Calculated properties

Compound & Symmetry & Case & experimental value & Method & Mean atomic volume [Å³ per atom] \\
\hline
B11 TiAu & P4/nmm & -1.5% biaxial strain in the (110) plane & unstrained TiAu (Pm-3m): volume = 17.23 Å³/atom (diffraction) & GGA-PBEsol & 16.1 \\
AlCoRuZr & F$\bar{4}$3m, cubic & - & - & DFT-LDA & 13.9 \\
Sn$_{2}$Hf & Cmcm, orthorhombic & - & - & GGA-PBEsol & 22.1 \\
Sn$_{4}$Ge$_{2}$S$_{3}$Te$_{3}$ & P2/m, monoclinic & at 1.5 GPa & - & GGA-PBEsol & 25.4 \\